IrNiSi2 in Pmm2, -1% biaxial strain in the (001) plane by r2SCAN meta-GGA => near-Fermi-level density of states (DOS, window half-width ≈ 0.2 eV) 0.263 states/eV per atom, mean magnitude of the group velocity on the Fermi surface 5.741 10⁵ m/s
HfTiNb2C2N2 in P3m1, -1% uniaxial strain along [11-20] by MS2 => near-Fermi-level density of states (DOS, window half-width ≈ 0.2 eV) 0.226 states/eV per atom
nickel in Fd-3m, at 4.5 GPa by DFT-LDA => near-Fermi-level density of states (DOS, window half-width ≈ 0.2 eV) 2.029 states/eV per atom, spin polarization near the Fermi level -58.79 %, highest spin moment of any atom 0.463 μB, enthalpy difference with respect to the hcp phase 274.4 meV per atom; vs experimental value: Ni (Fm-3m) at ambient pressure: ordered moment 0.62 μB (for Ni, neutron scattering)
GaAg in Cmmm, lattice parameters set to AgAl values by r2SCAN meta-GGA => near-Fermi-level density of states (DOS, window half-width ≈ 0.2 eV) 0.244 states/eV per atom, mean magnitude of the group velocity on the Fermi surface 12.45 10⁵ m/s
Ge2C3 in R-3m by rev-vdW-DF2 => near-Fermi-level density of states (DOS, window half-width ≈ 0.2 eV) 0.160 states/eV per atom
Sn4Pt in Ccce by r2SCAN meta-GGA => near-Fermi-level density of states (DOS, window half-width ≈ 0.2 eV) 0.300 states/eV per atom
ZrMoN2 in P4/mmm by vdW-DF-C09 => near-Fermi-level density of states (DOS, window half-width ≈ 0.2 eV) 0.663 states/eV per atom, mean magnitude of the group velocity on the Fermi surface 5.006 10⁵ m/s
Pt3Ru5 in P-6m2, +1.6% (0001) biaxial strain by r2SCAN meta-GGA => near-Fermi-level density of states (DOS, window half-width ≈ 0.2 eV) 1.125 states/eV per atom, E_strain 11.95 meV per atom, mean in-plane stress (negative in compression) 8.081 GPa
CuGeAs in F-43m by LDA (VWN) => near-Fermi-level density of states (DOS, window half-width ≈ 0.2 eV) 0.227 states/eV per atom, mean magnitude of the group velocity on the Fermi surface 5.277 10⁵ m/s
LiLaBi2 in P4/nmm, +1.5% uniaxial strain along [110], other dimensions held by PW91 (remark: doubtful) => near-Fermi-level density of states (DOS, window half-width ≈ 0.2 eV) 0.288 states/eV per atom
TaZr2NbSi4 in Pmmm by SCAN => near-Fermi-level density of states (DOS, window half-width ≈ 0.2 eV) 0.457 states/eV per atom
InCuSi in I4mm by DFT (PBEsol) => near-Fermi-level density of states (DOS, window half-width ≈ 0.2 eV) 0.411 states/eV per atom, mean magnitude of the group velocity on the Fermi surface 10.31 10⁵ m/s